Simulation summary

Within PBEsol, Zr$_{2}$VCo$_{3}$ [R$\bar{3}$m, No. 166] is found to have an average volume per atom of 14 Å³/atom.
Y$_{3}$Ru$_{2}$Zn [P4/mmm, No. 123] was studied in PET-MAD-S 1.6 (machine-learned potential), where its average volume per atom equals 21 Å³/atom.
CrZrTaC3 [Imm2] was studied in r²SCAN+rVV10, where its average volume per atom equals 11 Å³/atom.
La$_{4}$PdAg$_{3}$ [P4/mmm, No. 123] was studied in r²SCAN, where its average volume per atom equals 27 Å³/atom.
Within PBEsol, Sr2TaNbO6 [Fm-3m] is found to have an average volume per atom of 13 Å³/atom.
Within r²SCAN, CsKSr$_{2}$Bi$_{2}$ [P4mm, No. 99] is found to have an average volume per atom of 49 Å³/atom.
In experiments on MoAs2 (C2), the volume is 16.77 Å³/atom (diffraction). Within r²SCAN, MoAs$_{2}$ (molybdenum diarsenide) [C2/m, No. 12] is found to have an average volume per atom of 17 Å³/atom.
NiC2N2SeS [Cm] was studied in rev-vdW-DF2, where its average volume per atom equals 16 Å³/atom.
Within HSE06, TiSnGe2O8 [Immm] is found to have an average volume per atom of 10 Å³/atom.
Fe13Ge3 [Pm-3m] was studied in r²SCAN, where its average volume per atom equals 12 Å³/atom.
Within PBEsol, TiFeAl$_{2}$ [F$\bar{4}$3m, No. 216] is found to have an average volume per atom of 13 Å³/atom.
Within r²SCAN, Sc3PdO [Cmcm] is found to have an average volume per atom of 17 Å³/atom.
Ni$_{4}$CuAl$_{3}$ [P4/mmm, No. 123] was studied in PET-OMat-S (machine-learned potential), where its average volume per atom equals 12 Å³/atom.
Within PBEsol, FeCo3B4 [Cmc21] is found to have an average volume per atom of 8 Å³/atom.
AgHg$_{2}$GaSe$_{3}$S [Cm, No. 8] was studied in HSE06, where its average volume per atom equals 26 Å³/atom.
Zr3SiGe2 [C2/c] was studied in r²SCAN, where its average volume per atom equals 18 Å³/atom.
Zr4Al [I4/m] was studied in PET-OMAD-S (machine-learned potential), where its average volume per atom equals 21 Å³/atom.
KCd$_{2}$F$_{5}$ [Immm, No. 71] was studied in HSE06, where its average volume per atom equals 15 Å³/atom.
Within PBEsol, GaAlIn4P3Sb3 [Pmm2] is found to have an average volume per atom of 28 Å³/atom.
Measurements on Ag (P63/mmc) find a volume of 17.81 Å³/atom (diffraction). Within PBEsol, hcp Ag [P63/mmc] is found to have an average volume per atom of 17 Å³/atom.
Within SevenNet-0 (machine-learned potential), CuClI [P$\bar{1}$, No. 2] is found to have an average volume per atom of 31 Å³/atom.
Within SevenNet-0 (machine-learned potential), VCr$_{2}$CoRh$_{4}$ [I4/mmm, No. 139] is found to have an average volume per atom of 13 Å³/atom.
Ru2CuAl3 [P4/nmm] was studied in PBEsol, where its average volume per atom equals 13 Å³/atom.
K$_{2}$MgH$_{3}$F [Immm, No. 71] was studied in HSE06, where its average volume per atom equals 16 Å³/atom.